Relaxed structures from a DFT study of Mn on Hf's site in HfS2 (P-3m1)

They can include metastable forms and reference structures, such as a clean host or a free molecule. Learned potentials proposed many of the starting structures, and made any amorphous part.

A periodic cell (Hf17MnS36, charge +3), relaxed in r2SCAN+rVV10 with forces of up to 0.12 eV/Å left:
54
Lattice="10.8913 0 0 5.4457 9.4321 0 0 0 11.7602" pbc="T T T"
Hf 3.654 0.017 0.009
Hf 7.276 0.009 0.007
Hf 5.438 3.133 0.101
Hf 10.891 6.275 0.073
Mn 0.044 0.078 0.458
S 9.049 5.214 1.449
S 14.664 8.445 1.421
S 10.866 1.934 1.491
S 3.607 2.077 1.481
S 7.288 2.084 1.469
S 12.723 5.211 1.464
S 5.451 5.25 1.463
S 7.102 8.442 1.451
S 10.894 8.396 1.465
S 1.809 1.049 4.385
S 5.451 1.063 4.397
S 9.104 1.051 4.381
S 3.642 4.196 4.401
S 7.264 4.198 4.406
S 10.898 4.171 4.365
S 5.459 7.362 4.382
S 9.061 7.357 4.362
S 12.737 7.354 4.35
Hf 3.634 0.007 5.826
Hf 7.268 0.002 5.815
Hf 1.818 3.148 5.835
Hf 9.087 3.148 5.831
Hf 5.445 3.151 5.837
Hf 7.27 6.298 5.83
Hf 10.907 6.3 5.764
Hf 14.523 6.3 5.822
Hf 0.006 0.007 5.865
S 9.104 5.257 7.233
S 12.69 5.26 7.237
S 10.9 8.369 7.233
S 3.627 2.094 7.269
S 7.276 2.088 7.259
S 10.893 2.111 7.277
S 5.447 5.265 7.26
S 7.276 8.388 7.271
S 14.518 8.392 7.265
S 5.432 1.047 10.343
S 3.641 4.153 10.338
S 7.231 4.164 10.322
S 10.893 4.17 10.372
S 9.077 7.331 10.377
S 12.709 7.333 10.372
S 9.292 0.935 10.548
S 5.453 7.526 10.513
S 1.593 0.912 10.562
Hf 9.027 3.147 11.716
Hf 1.845 3.153 11.743
Hf 3.649 6.284 11.747
Hf 7.232 6.276 11.724

A periodic cell (Hf17MnS36, charge +3, atomic moments summing to 2.3 μB), relaxed in r2SCAN+rVV10 with forces of up to 0.11 eV/Å left:
54
Lattice="10.8913 0 0 5.4457 9.4321 0 0 0 11.7602" pbc="T T T"
Mn 10.884 0.004 0.043
Hf 5.435 3.141 0.003
Hf 9.075 3.139 0.034
Hf 12.696 3.142 0.034
Hf 7.252 6.3 0.017
Hf 10.89 6.289 0.045
Hf 14.523 6.302 0.031
Hf 9.062 9.429 0.021
Hf 12.713 9.43 0.038
S 10.883 1.965 1.4
S 5.445 5.235 1.446
S 7.148 8.442 1.391
S 14.624 8.446 1.407
S 3.627 2.091 1.452
S 7.246 2.102 1.459
S 9.059 5.242 1.475
S 12.703 5.24 1.478
S 10.879 8.391 1.477
S 1.824 1.047 4.411
S 9.088 1.05 4.417
S 5.464 1.05 4.411
S 3.647 4.191 4.412
S 7.274 4.187 4.412
S 10.902 4.184 4.412
S 5.457 7.337 4.409
S 9.088 7.336 4.403
S 12.724 7.341 4.41
Hf 3.641 0.004 5.843
Hf 3.642 6.287 5.849
Hf 7.269 6.289 5.843
Hf 10.904 6.289 5.844
Hf 0.012 -0.001 5.853
Hf 7.271 0.002 5.856
Hf 1.831 3.145 5.851
Hf 5.454 3.146 5.853
Hf 9.086 3.145 5.858
S 3.642 2.092 7.289
S 7.267 2.099 7.294
S 10.905 2.097 7.288
S 5.46 5.245 7.288
S 9.086 5.248 7.283
S 12.716 5.243 7.283
S 7.277 8.382 7.282
S 10.897 8.385 7.283
S 14.534 8.384 7.287
S 5.448 1.033 10.341
S 3.616 4.196 10.344
S 7.266 4.188 10.341
S 1.685 0.98 10.439
S 9.189 0.983 10.443
S 10.883 4.195 10.367
S 9.082 7.328 10.354
S 12.698 7.338 10.364
S 5.439 7.472 10.431

A periodic cell (Hf17MnS36, charge +1), relaxed in r2SCAN+rVV10 with forces of up to 0.15 eV/Å left:
54
Lattice="10.8913 0 0 5.4457 9.4321 0 0 0 11.7602" pbc="T T T"
Hf 5.443 3.134 0.051
Hf 10.89 6.288 0.057
Mn 0.105 0.089 0.353
S 14.662 8.461 1.35
S 10.879 1.959 1.433
S 7.28 2.099 1.443
S 5.457 5.238 1.437
S 9.053 5.217 1.423
S 12.732 5.226 1.434
S 7.136 8.438 1.424
S 10.901 8.408 1.44
S 3.621 2.092 1.452
S 1.802 1.04 4.416
S 9.079 1.043 4.41
S 5.45 1.054 4.424
S 3.634 4.188 4.431
S 7.256 4.184 4.426
S 10.889 4.175 4.402
S 5.445 7.342 4.423
S 9.06 7.339 4.409
S 12.721 7.341 4.404
Hf 10.892 6.284 5.823
Hf 3.634 0.002 5.853
Hf 7.263 0.002 5.852
Hf 10.879 -0.001 5.876
Hf 5.447 3.141 5.867
Hf 9.075 3.135 5.852
Hf 12.703 3.143 5.856
Hf 3.631 6.289 5.858
Hf 7.255 6.28 5.859
S 3.619 2.09 7.296
S 7.267 2.088 7.299
S 10.89 2.098 7.295
S 5.44 5.242 7.303
S 9.086 5.239 7.276
S 12.696 5.243 7.279
S 7.262 8.384 7.288
S 10.894 8.371 7.273
S 14.513 8.38 7.297
S 5.429 1.054 10.326
S 3.637 4.162 10.324
S 7.25 4.186 10.306
S 10.9 4.182 10.349
S 9.075 7.347 10.355
S 12.713 7.34 10.357
S 1.622 0.934 10.499
S 9.261 0.97 10.465
S 5.471 7.512 10.453
Hf 7.298 0.034 11.733
Hf 1.835 3.145 11.738
Hf 9.047 3.137 11.703
Hf 3.683 6.311 11.731
Hf 7.236 6.29 11.721
Hf 3.631 0.011 11.755

A periodic cell (Hf17MnS36, charge +1, atomic moments summing to 2.3 μB), relaxed in r2SCAN+rVV10:
54
Lattice="10.8913 0 0 5.4457 9.4321 0 0 0 11.7602" pbc="T T T"
Mn 0.008 0.004 0.005
Hf 7.28 0.005 0.005
Hf 1.814 3.14 0.007
Hf 9.088 3.138 0.006
Hf 3.644 6.303 0.006
Hf 7.263 6.301 0.008
Hf 10.897 6.292 0.02
Hf 9.075 9.431 0.007
S 10.896 1.969 1.37
S 3.637 2.099 1.432
S 7.266 2.101 1.431
S 5.452 5.241 1.431
S 9.079 5.24 1.449
S 12.714 5.242 1.448
S 7.161 8.448 1.374
S 10.899 8.389 1.45
S 14.632 8.449 1.374
S 1.814 1.046 4.438
S 9.075 1.047 4.436
S 5.447 1.053 4.441
S 3.635 4.186 4.445
S 7.256 4.185 4.442
S 10.89 4.18 4.432
S 5.446 7.336 4.439
S 9.068 7.338 4.434
S 12.713 7.339 4.433
Hf 3.631 0.002 5.874
Hf 7.26 0.003 5.873
Hf 10.888 0.001 5.873
Hf 1.815 3.141 5.875
Hf 5.447 3.141 5.886
Hf 9.072 3.14 5.874
Hf 3.631 6.286 5.874
Hf 7.258 6.282 5.874
Hf 10.89 6.285 5.862
S 3.625 2.094 7.319
S 7.263 2.093 7.32
S 10.889 2.096 7.31
S 5.442 5.242 7.319
S 9.078 5.239 7.304
S 12.702 5.24 7.303
S 7.259 8.383 7.305
S 10.891 8.379 7.303
S 14.519 8.383 7.308
S 5.454 1.046 10.32
S 3.635 4.196 10.323
S 7.272 4.195 10.324
S 10.898 4.197 10.338
S 9.085 7.335 10.339
S 12.712 7.337 10.339
S 1.713 0.984 10.404
S 9.195 0.988 10.401
S 5.456 7.468 10.403
Hf 5.451 3.144 11.75

A periodic cell (Hf17MnS36, charge -1, atomic moments summing to 3.8 μB), relaxed in r2SCAN+rVV10:
54
Lattice="10.8913 0 0 5.4457 9.4321 0 0 0 11.7602" pbc="T T T"
Mn 0.003 0.001 0
Hf 7.256 6.311 0.002
Hf 10.919 6.3 0.037
Hf 12.658 3.114 0.07
Hf 9.032 9.401 0.073
S 14.626 8.445 1.331
S 7.252 2.09 1.412
S 10.88 2.082 1.437
S 5.437 5.233 1.412
S 9.078 5.236 1.434
S 12.742 5.27 1.436
S 7.251 8.378 1.441
S 10.941 8.396 1.437
S 3.648 2.103 1.457
S 1.817 1.048 4.449
S 9.078 1.049 4.447
S 7.26 4.19 4.449
S 10.894 4.189 4.446
S 5.449 7.337 4.447
S 9.076 7.338 4.446
S 12.713 7.34 4.443
S 5.447 1.052 4.451
S 3.634 4.191 4.452
Hf 0.001 0.001 5.88
Hf 3.631 0.001 5.88
Hf 7.264 0.002 5.88
Hf 1.815 3.142 5.883
Hf 5.447 3.145 5.889
Hf 9.076 3.143 5.88
Hf 3.636 6.289 5.878
Hf 7.262 6.288 5.88
Hf 10.894 6.288 5.871
S 3.63 2.094 7.318
S 7.263 2.095 7.316
S 10.891 2.096 7.313
S 5.446 5.242 7.316
S 9.08 5.241 7.309
S 12.707 5.241 7.308
S 7.262 8.383 7.311
S 10.894 8.382 7.308
S 14.523 8.383 7.31
S 5.405 1.037 10.323
S 9.093 1.055 10.319
S 3.604 4.163 10.325
S 7.268 4.197 10.326
S 10.908 4.2 10.347
S 9.095 7.342 10.348
S 12.696 7.329 10.303
S 5.464 7.351 10.323
S 1.718 0.988 10.43
Hf 7.313 0.031 11.687
Hf 5.427 3.132 11.724
Hf 3.686 6.319 11.69
Hf 9.09 3.122 11.758

A periodic cell (Hf17MnS36, atomic moments summing to 3 μB), relaxed in r2SCAN+rVV10:
54
Lattice="10.8913 0 0 5.4457 9.4321 0 0 0 11.7602" pbc="T T T"
Mn 0.006 0.005 0.001
Hf 3.616 0.003 0.003
Hf 7.286 0.005 0.001
Hf 1.81 3.132 0.002
Hf 9.092 3.133 0.001
Hf 3.65 6.309 0
Hf 7.255 6.306 0.001
Hf 10.896 6.292 0.024
S 10.896 1.969 1.369
S 3.638 2.1 1.428
S 7.265 2.101 1.426
S 5.452 5.237 1.426
S 9.077 5.238 1.442
S 12.716 5.237 1.441
S 7.157 8.448 1.37
S 10.896 8.393 1.442
S 14.634 8.448 1.372
S 1.816 1.045 4.444
S 9.077 1.045 4.445
S 10.893 4.185 4.437
S 5.446 7.336 4.443
S 9.071 7.338 4.437
S 12.713 7.336 4.435
S 5.447 1.051 4.452
S 3.633 4.19 4.451
S 7.258 4.189 4.452
Hf 1.814 3.138 5.878
Hf 5.444 3.143 5.891
Hf 9.079 3.14 5.878
Hf 3.633 6.29 5.878
Hf 7.258 6.29 5.879
Hf 10.892 6.288 5.865
Hf 5.447 9.43 5.878
Hf 9.073 9.43 5.879
Hf 12.709 9.428 5.878
S 3.626 2.09 7.321
S 7.265 2.09 7.318
S 10.892 2.092 7.313
S 5.445 5.244 7.32
S 9.079 5.241 7.305
S 12.704 5.24 7.304
S 7.261 8.383 7.313
S 10.891 8.378 7.307
S 14.523 8.383 7.313
S 5.452 1.044 10.321
S 3.632 4.196 10.323
S 7.27 4.195 10.323
S 10.899 4.2 10.338
S 9.085 7.338 10.339
S 12.71 7.337 10.34
S 1.712 0.988 10.391
S 9.191 0.99 10.391
S 5.453 7.46 10.39
Hf 5.449 3.143 11.745

A periodic cell (Hf35MnS72, charge -1, atomic moments summing to 3.8 μB), relaxed in r2SCAN+rVV10:
108
Lattice="10.8913 -6.2881 -5.8801 0 12.5762 -5.8801 10.8913 6.2881 5.8801" pbc="T T T"
S 10.904 -2.098 -7.305
S 9.08 1.047 -7.309
S 12.702 1.044 -7.308
S 7.265 4.192 -7.316
S 10.894 4.193 -7.309
S 14.524 4.196 -7.308
S 5.45 7.338 -7.31
S 9.08 7.335 -7.31
S 12.714 7.339 -7.308
S 16.344 7.343 -7.309
S 3.636 10.489 -7.298
S 7.258 10.476 -7.309
S 10.897 10.478 -7.309
S 14.531 10.482 -7.309
S 18.152 10.477 -7.345
Hf 7.269 -0.012 -5.879
Hf 10.889 -0.015 -5.867
Hf 5.448 3.144 -5.88
Hf 9.079 3.142 -5.879
Hf 12.711 3.14 -5.877
Hf 3.626 6.3 -5.881
Hf 7.263 6.289 -5.879
Hf 10.898 6.29 -5.88
Hf 14.534 6.296 -5.876
Hf 18.166 6.315 -5.875
Hf 5.436 9.434 -5.866
Hf 9.077 9.435 -5.878
Hf 12.721 9.436 -5.876
Hf 1.798 9.476 -5.868
Hf 16.369 9.45 -5.872
Hf 14.551 12.573 -5.874
Hf 12.651 -3.198 -5.816
Hf 3.562 12.548 -5.804
S 14.523 2.09 -4.453
S 18.183 8.41 -4.462
S 9.074 11.53 -4.453
S 16.377 11.543 -4.464
S 20.07 11.59 -4.534
S 10.874 -4.212 -4.435
S 9.07 -1.055 -4.448
S 12.704 -1.037 -4.432
S 7.262 2.097 -4.448
S 10.892 2.098 -4.444
S 5.449 5.239 -4.448
S 9.081 5.241 -4.446
S 12.713 5.242 -4.446
S 16.346 5.244 -4.448
S 3.632 8.375 -4.442
S 7.267 8.38 -4.444
S 10.898 8.386 -4.446
S 14.536 8.391 -4.445
S 1.813 11.512 -4.414
S 5.463 11.517 -4.429
S 12.714 11.531 -4.447
S 16.324 1.059 -1.451
S 19.973 1.064 -1.465
S 5.409 1.033 -1.415
S 9.073 1.045 -1.432
S 12.713 1.046 -1.426
S 3.603 4.166 -1.417
S 7.25 4.185 -1.434
S 10.889 4.19 -1.433
S 14.52 4.196 -1.436
S 18.155 4.201 -1.437
S 5.441 7.332 -1.432
S 9.074 7.334 -1.433
S 12.706 7.335 -1.434
S 16.338 7.337 -1.431
S 7.263 10.486 -1.427
S 10.895 10.478 -1.435
S 14.525 10.479 -1.432
S 9.083 13.613 -1.447
S 12.717 13.631 -1.431
S 10.912 16.788 -1.445
S 1.716 0.986 -1.346
Hf 18.224 0.028 -0.076
Hf 9.135 15.774 -0.064
Mn 0.002 0 0
Hf 7.235 0.003 -0.006
Hf 10.893 0 0
Hf 5.418 3.126 -0.008
Hf 9.065 3.14 -0.003
Hf 12.709 3.141 -0.002
Hf 16.35 3.142 -0.014
Hf 19.989 3.1 -0.012
Hf 3.621 6.261 -0.005
Hf 7.253 6.279 -0.004
Hf 10.889 6.286 0
Hf 14.524 6.287 0
Hf 5.448 9.432 0
Hf 9.076 9.435 -0.002
Hf 12.708 9.434 -0.001
Hf 10.898 12.591 -0.013
S 7.255 2.094 1.43
S 10.889 2.098 1.43
S 14.529 2.1 1.429
S 18.15 2.087 1.419
S 5.443 5.233 1.43
S 9.073 5.237 1.428
S 12.707 5.241 1.43
S 16.337 5.237 1.43
S 7.263 8.38 1.429
S 10.893 8.383 1.43
S 14.522 8.384 1.436
S 9.085 11.532 1.429
S 12.706 11.529 1.43
S 10.882 14.674 1.425
S 3.634 2.099 1.466

A periodic cell (Hf35MnS72, atomic moments summing to 3 μB), relaxed in r2SCAN+rVV10:
108
Lattice="10.8913 -6.2881 -5.8801 0 12.5762 -5.8801 10.8913 6.2881 5.8801" pbc="T T T"
S 10.894 -2.101 -7.311
S 9.082 1.044 -7.308
S 12.707 1.044 -7.308
S 7.265 4.196 -7.311
S 10.894 4.193 -7.306
S 14.523 4.196 -7.311
S 5.443 7.345 -7.308
S 9.077 7.341 -7.306
S 12.711 7.341 -7.306
S 16.345 7.345 -7.308
S 3.626 10.488 -7.312
S 7.256 10.485 -7.308
S 10.894 10.482 -7.311
S 14.532 10.485 -7.308
S 18.162 10.488 -7.312
Hf 9.098 -3.173 -5.879
Hf 7.27 -0.007 -5.879
Hf 10.894 -0.009 -5.874
Hf 5.449 3.147 -5.879
Hf 9.08 3.143 -5.876
Hf 12.709 3.143 -5.876
Hf 3.627 6.302 -5.879
Hf 7.261 6.295 -5.876
Hf 10.894 6.292 -5.875
Hf 14.528 6.294 -5.876
Hf 5.438 9.442 -5.874
Hf 9.075 9.437 -5.876
Hf 12.713 9.437 -5.876
Hf 16.351 9.442 -5.874
Hf 1.799 9.468 -5.88
S 10.894 -4.32 -4.499
S 1.705 11.597 -4.498
S 20.083 11.596 -4.498
S 9.086 -1.069 -4.445
S 12.702 -1.069 -4.445
S 7.264 2.092 -4.448
S 10.894 2.094 -4.445
S 14.525 2.092 -4.448
S 5.442 5.247 -4.448
S 9.077 5.242 -4.445
S 12.711 5.242 -4.445
S 16.346 5.247 -4.448
S 3.616 8.406 -4.446
S 7.259 8.39 -4.445
S 10.894 8.39 -4.445
S 14.529 8.39 -4.445
S 18.172 8.406 -4.446
S 5.424 11.537 -4.445
S 9.073 11.536 -4.448
S 12.715 11.536 -4.448
S 16.364 11.537 -4.446
S 1.705 0.986 -1.379
S 5.423 1.046 -1.432
S 9.073 1.047 -1.43
S 12.715 1.047 -1.43
S 16.365 1.046 -1.432
S 20.083 0.986 -1.379
S 3.616 4.177 -1.432
S 7.259 4.192 -1.432
S 10.894 4.193 -1.432
S 14.529 4.193 -1.433
S 18.172 4.177 -1.432
S 5.442 7.336 -1.429
S 9.077 7.34 -1.432
S 12.712 7.341 -1.432
S 16.346 7.336 -1.429
S 7.263 10.49 -1.429
S 10.894 10.489 -1.433
S 14.525 10.49 -1.429
S 9.086 13.652 -1.432
S 12.702 13.651 -1.432
S 10.894 16.9 -1.38
Mn 0.003 0.003 0.001
Hf 3.595 0.003 0.002
Hf 7.251 0.003 0.001
Hf 10.894 0.003 0.001
Hf 14.537 0.003 0.001
Hf 18.193 0.003 0.001
Hf 1.8 3.115 0.002
Hf 5.438 3.141 -0.003
Hf 9.075 3.146 -0.002
Hf 12.713 3.146 -0.002
Hf 16.351 3.141 -0.003
Hf 3.627 6.281 0.001
Hf 7.261 6.289 -0.001
Hf 10.894 6.292 -0.003
Hf 14.528 6.289 -0.002
Hf 5.449 9.435 0.001
Hf 9.08 9.439 -0.002
Hf 12.709 9.439 -0.002
Hf 7.27 12.59 0.001
Hf 10.894 12.592 -0.004
Hf 9.098 15.757 0.001
S 3.626 2.095 1.434
S 7.256 2.098 1.43
S 10.894 2.101 1.433
S 14.532 2.098 1.43
S 18.162 2.095 1.434
S 5.443 5.238 1.43
S 9.077 5.242 1.429
S 12.711 5.242 1.429
S 16.345 5.238 1.43
S 7.265 8.387 1.433
S 10.894 8.39 1.429
S 14.523 8.387 1.433
S 9.082 11.539 1.43
S 12.707 11.539 1.43
S 10.894 14.684 1.433

A periodic cell (Hf17MnS36, net moment 3 μB), relaxed in HSE06:
54
Lattice="10.8913 0 0 5.4457 9.4321 0 0 0 11.7602" pbc="T T T"
Mn 0.006 0.003 0
Hf 3.614 0.003 0.002
Hf 7.287 0.005 0
Hf 1.81 3.13 0.001
Hf 9.091 3.132 0
Hf 3.649 6.308 0
Hf 7.256 6.306 0
Hf 10.897 6.291 0.02
S 10.896 1.976 1.37
S 3.636 2.1 1.426
S 7.264 2.102 1.424
S 5.452 5.236 1.424
S 9.076 5.238 1.438
S 12.718 5.237 1.436
S 7.162 8.445 1.372
S 10.896 8.395 1.435
S 14.63 8.445 1.373
S 1.816 1.045 4.446
S 9.078 1.044 4.448
S 10.894 4.187 4.441
S 5.446 7.336 4.445
S 9.071 7.338 4.44
S 12.713 7.336 4.438
S 5.446 1.051 4.455
S 3.633 4.191 4.454
S 7.258 4.19 4.456
Hf 1.815 3.138 5.879
Hf 5.444 3.144 5.893
Hf 9.08 3.139 5.879
Hf 3.634 6.291 5.878
Hf 7.258 6.292 5.88
Hf 10.893 6.289 5.865
Hf 5.447 9.429 5.88
Hf 9.073 9.43 5.88
Hf 12.71 9.427 5.879
S 3.626 2.09 7.319
S 7.266 2.09 7.315
S 10.892 2.091 7.312
S 5.446 5.245 7.319
S 9.08 5.242 7.303
S 12.704 5.24 7.302
S 7.261 8.383 7.314
S 10.891 8.379 7.306
S 14.524 8.383 7.312
S 5.451 1.041 10.325
S 3.63 4.197 10.325
S 7.269 4.196 10.326
S 10.898 4.198 10.338
S 9.084 7.338 10.339
S 12.71 7.337 10.34
S 1.715 0.99 10.388
S 9.187 0.992 10.389
S 5.453 7.456 10.388
Hf 5.447 3.143 11.743

A periodic cell (Hf17MnS36, charge -1, net moment 4 μB), relaxed in HSE06:
54
Lattice="10.8913 0 0 5.4457 9.4321 0 0 0 11.7602" pbc="T T T"
Mn 0.004 0 -0.001
Hf 7.257 6.3 0.001
Hf 10.91 6.295 0.039
Hf 12.652 3.116 0.07
Hf 9.03 9.397 0.074
S 14.622 8.441 1.327
S 3.649 2.107 1.446
S 7.252 2.094 1.41
S 10.872 2.096 1.438
S 5.441 5.231 1.415
S 9.074 5.236 1.438
S 12.745 5.274 1.427
S 7.259 8.362 1.441
S 10.944 8.396 1.429
S 10.895 4.192 4.449
S 9.079 7.337 4.448
S 12.71 7.338 4.446
S 5.445 1.049 4.455
S 9.078 1.048 4.454
S 1.819 1.051 4.455
S 3.633 4.191 4.454
S 7.261 4.193 4.456
S 5.447 7.335 4.452
Hf 0.004 -0.001 5.881
Hf 7.263 -0.001 5.88
Hf 5.446 3.144 5.887
Hf 9.08 3.145 5.88
Hf 12.706 3.146 5.882
Hf 3.631 6.289 5.878
Hf 7.265 6.292 5.88
Hf 10.894 6.288 5.872
Hf 9.076 9.429 5.88
S 3.627 2.092 7.312
S 7.265 2.095 7.308
S 10.894 2.095 7.308
S 5.447 5.244 7.308
S 9.08 5.242 7.306
S 12.705 5.243 7.307
S 7.263 8.384 7.311
S 10.893 8.38 7.306
S 14.524 8.383 7.306
S 5.4 1.039 10.331
S 9.086 1.071 10.318
S 3.6 4.158 10.331
S 7.269 4.196 10.322
S 10.905 4.201 10.347
S 5.474 7.336 10.32
S 12.698 7.326 10.316
S 1.724 0.992 10.432
S 9.09 7.34 10.351
Hf 7.315 0.037 11.686
Hf 5.434 3.139 11.721
Hf 3.696 6.315 11.69
Hf 9.086 3.132 11.759

A periodic cell (Hf17MnS36, charge +3), relaxed in HSE06:
54
Lattice="10.8913 0 0 5.4457 9.4321 0 0 0 11.7602" pbc="T T T"
Hf 3.632 0.013 0.025
Hf 5.441 3.127 0.051
Hf 10.897 6.277 0.055
Mn 10.94 0.093 0.361
S 14.674 8.448 1.348
S 10.884 1.956 1.416
S 7.107 8.445 1.411
S 3.624 2.091 1.474
S 7.272 2.078 1.459
S 5.441 5.233 1.451
S 9.053 5.214 1.452
S 12.729 5.215 1.454
S 10.896 8.394 1.467
S 1.814 1.05 4.407
S 9.09 1.049 4.402
S 5.455 1.055 4.411
S 3.639 4.204 4.405
S 7.269 4.202 4.409
S 10.896 4.187 4.385
S 5.454 7.35 4.405
S 9.08 7.344 4.394
S 12.721 7.346 4.383
Hf 3.628 0.003 5.842
Hf 9.094 3.148 5.845
Hf 5.441 3.154 5.849
Hf 12.706 3.153 5.845
Hf 7.264 6.302 5.843
Hf 10.909 6.296 5.822
Hf 14.522 6.303 5.843
Hf 12.723 9.428 5.842
Hf 0.002 0.005 5.863
S 3.631 2.103 7.279
S 7.268 2.1 7.271
S 10.894 2.107 7.289
S 9.089 5.248 7.268
S 12.703 5.25 7.276
S 5.447 5.259 7.28
S 7.271 8.39 7.288
S 10.898 8.383 7.272
S 14.521 8.392 7.292
S 5.426 1.041 10.329
S 3.64 4.155 10.313
S 7.237 4.176 10.314
S 10.895 4.167 10.367
S 9.069 7.334 10.375
S 12.701 7.323 10.352
S 1.605 0.912 10.528
S 9.269 0.941 10.51
S 5.458 7.53 10.49
Hf 7.275 0.013 11.745
Hf 1.853 3.141 11.742
Hf 9.033 3.134 11.722
Hf 3.656 6.277 11.731
Hf 7.227 6.278 11.749

A periodic cell (Hf17MnS36, charge +1), relaxed in HSE06 with forces of up to 0.10 eV/Å left:
54
Lattice="10.8913 0 0 5.4457 9.4321 0 0 0 11.7602" pbc="T T T"
Hf 5.438 3.136 0.056
Hf 10.894 6.288 0.051
Mn 0.086 0.077 0.332
S 10.881 1.949 1.395
S 7.277 2.104 1.442
S 5.46 5.245 1.438
S 9.051 5.222 1.421
S 12.738 5.227 1.434
S 7.121 8.44 1.392
S 10.897 8.409 1.442
S 14.672 8.467 1.364
S 3.623 2.092 1.46
S 1.803 1.04 4.412
S 9.082 1.042 4.42
S 5.443 1.054 4.426
S 3.634 4.187 4.429
S 7.251 4.187 4.431
S 10.89 4.175 4.402
S 5.444 7.338 4.421
S 9.059 7.339 4.4
S 12.718 7.337 4.403
Hf 10.886 6.286 5.822
Hf 1.814 3.142 5.856
Hf 5.442 3.141 5.874
Hf 9.073 3.141 5.857
Hf 3.628 6.286 5.859
Hf 7.259 6.286 5.862
Hf 5.442 9.426 5.88
Hf 9.075 9.427 5.854
Hf 12.702 9.429 5.853
S 3.617 2.083 7.301
S 7.266 2.087 7.302
S 10.891 2.097 7.298
S 5.444 5.246 7.306
S 9.086 5.244 7.283
S 12.689 5.243 7.28
S 7.266 8.382 7.3
S 10.888 8.37 7.278
S 14.513 8.38 7.298
S 5.44 1.056 10.327
S 3.641 4.175 10.32
S 7.247 4.178 10.305
S 10.905 4.182 10.347
S 9.082 7.348 10.35
S 12.717 7.342 10.354
S 1.622 0.935 10.508
S 9.273 0.954 10.48
S 5.466 7.532 10.458
Hf 7.295 0.027 11.743
Hf 1.848 3.149 11.738
Hf 9.046 3.14 11.707
Hf 3.681 6.309 11.733
Hf 7.236 6.284 11.71
Hf 3.64 0.018 11.751

A periodic cell (Hf17MnS36, charge +3, net moment 2 μB), relaxed in HSE06:
54
Lattice="10.8913 0 0 5.4457 9.4321 0 0 0 11.7602" pbc="T T T"
Hf 3.621 0.003 0.012
Hf 7.259 0.001 0.035
Hf 5.435 3.146 0.004
Hf 9.069 3.145 0.026
Hf 12.703 3.146 0.021
Hf 7.25 6.288 0.014
Hf 10.891 6.289 0.034
Hf 14.52 6.29 0.03
Mn 16.326 9.431 0.034
S 10.883 1.977 1.386
S 3.626 2.093 1.444
S 5.448 5.235 1.448
S 7.153 8.436 1.376
S 14.621 8.443 1.396
S 7.247 2.107 1.456
S 9.057 5.242 1.467
S 12.704 5.234 1.47
S 10.874 8.394 1.469
S 1.824 1.045 4.418
S 5.464 1.05 4.423
S 9.09 1.048 4.422
S 3.645 4.192 4.426
S 7.277 4.189 4.425
S 10.902 4.181 4.411
S 5.458 7.342 4.417
S 9.089 7.334 4.409
S 12.725 7.34 4.412
Hf 3.639 0 5.85
Hf 10.908 6.286 5.843
Hf 0.012 0.002 5.862
Hf 1.825 3.143 5.857
Hf 5.453 3.146 5.865
Hf 9.095 3.142 5.863
Hf 3.64 6.292 5.858
Hf 7.271 6.293 5.851
Hf 12.723 9.429 5.862
S 3.639 2.091 7.294
S 7.277 2.098 7.296
S 10.905 2.094 7.302
S 9.091 5.245 7.285
S 12.714 5.243 7.287
S 5.463 5.251 7.294
S 7.275 8.384 7.293
S 10.9 8.379 7.284
S 14.537 8.388 7.298
S 5.448 1.038 10.337
S 3.615 4.199 10.337
S 7.266 4.19 10.333
S 1.687 0.984 10.431
S 9.175 0.991 10.438
S 10.879 4.193 10.36
S 9.072 7.328 10.35
S 12.705 7.341 10.363
S 5.436 7.456 10.425

A periodic cell (Hf17MnS36, charge +1, net moment 2 μB), relaxed in HSE06:
54
Lattice="10.8913 0 0 5.4457 9.4321 0 0 0 11.7602" pbc="T T T"
Mn 0.007 0.002 0.005
Hf 3.631 -0.001 0.005
Hf 7.276 0.005 0.005
Hf 1.817 3.14 0.006
Hf 9.085 3.14 0.006
Hf 3.643 6.299 0.003
Hf 7.264 6.297 0.004
Hf 10.897 6.29 0.013
S 10.897 1.974 1.368
S 3.638 2.097 1.43
S 7.265 2.1 1.431
S 5.453 5.245 1.432
S 9.076 5.24 1.443
S 12.72 5.239 1.442
S 7.166 8.444 1.374
S 10.898 8.393 1.442
S 14.631 8.447 1.372
S 1.814 1.046 4.441
S 9.078 1.045 4.442
S 3.634 4.187 4.45
S 10.892 4.182 4.431
S 5.445 7.334 4.438
S 9.068 7.338 4.428
S 12.713 7.337 4.429
S 5.443 1.051 4.451
S 7.254 4.189 4.451
Hf 5.445 3.143 5.892
Hf 9.076 3.145 5.875
Hf 12.704 3.143 5.876
Hf 7.263 6.29 5.876
Hf 10.888 6.288 5.857
Hf 14.52 6.288 5.874
Hf 5.447 9.429 5.876
Hf 9.074 9.425 5.876
Hf 12.705 9.428 5.875
S 3.62 2.088 7.318
S 7.269 2.089 7.317
S 10.891 2.092 7.312
S 9.081 5.245 7.302
S 12.698 5.244 7.3
S 5.445 5.251 7.317
S 7.257 8.383 7.314
S 10.89 8.375 7.302
S 14.523 8.383 7.311
S 5.452 1.044 10.326
S 3.63 4.197 10.326
S 7.275 4.196 10.326
S 10.898 4.191 10.337
S 9.084 7.336 10.338
S 12.715 7.34 10.338
S 1.716 0.986 10.402
S 9.188 0.991 10.398
S 5.455 7.461 10.401
Hf 5.452 3.148 11.754
